First-principles data

When C₆H₈Al₂O₄ (P1̄, #2) (under an applied pressure of 4.5 GPa) is calculated with rVV10, the volume per atom is 8.4 Å³ per atom.
We ran DFT (PBEsol) on Eu₂O₂Te (P3̄m1, #164) and found that its volume per atom is 20.1 Å³ per atom. In experiments on Eu2O2Te (I4/mmm), the volume is 19.88 Å³/atom (diffraction).
We ran DFT (PBEsol) on Ga₇AlAs₂Sb₆ (Pm, #6) (+1.6% biaxial strain parallel to (001)) and found that its volume per atom is 27.6 Å³ per atom.
When C₆H₅ClN₂ (P1̄, #2) is calculated with r2SCAN+D3(BJ), the volume per atom is 11.3 Å³ per atom. Experimentally, it has a volume of 12.61 Å³/atom (123 K, diffraction).
When Hf₂Zr₄RuSn₂ (Amm2, #38) is calculated with DFT (PBEsol), the volume per atom is 21.0 Å³ per atom.
We ran SCAN on CsCrTe₂ (R3m, #160) (under an applied pressure of 1.5 GPa) and found that its volume per atom is 31.2 Å³ per atom.
When ordered Hg₀.₇₅Zn₀.₂₅Se (Amm2, #38) is calculated with PET-MAD-S 1.6 (machine-learned potential), the volume per atom is 27.9 Å³ per atom.
When Rh is calculated with DFT (PBEsol), the volume per atom is 13.5 Å³ per atom. In experiments on it, the volume is 13.75 Å³/atom (diffraction).
We ran DFT (PBEsol) on Cr2B (I4/mcm) and found that its volume per atom is 9.1 Å³ per atom. Measurements on Cr2B (I4/mcm) find a volume of 9.67 Å³/atom (diffraction).
When SiH₄ (I4̄3m, #217) (-0.8% biaxial strain parallel to (111)) is calculated with DFT-LDA, the volume per atom is 10.4 Å³ per atom.
When InAl₃NSb₃ (Pmm2, #25) is calculated with SOGGA11, the volume per atom is 24.1 Å³ per atom.
We ran r2SCAN meta-GGA on ThPb (R3̄m, #166) and found that its volume per atom is 30.4 Å³ per atom. Measurements on ThPb (I41/amd) find a volume of 29.15 Å³/atom (diffraction).
We ran r2SCAN meta-GGA on MgGa2Te4 (I422) and found that its volume per atom is 30.0 Å³ per atom.
We ran r2SCAN meta-GGA on WTeO6 (P6/mmm) and found that its volume per atom is 14.6 Å³ per atom.
We ran DFT (PBEsol) on NbIrCuAl (F4̄3m, #216) and found that its volume per atom is 14.4 Å³ per atom.
We ran r2SCAN-L on Pd₃WSe₅ (R3, #146) and found that its volume per atom is 19.6 Å³ per atom.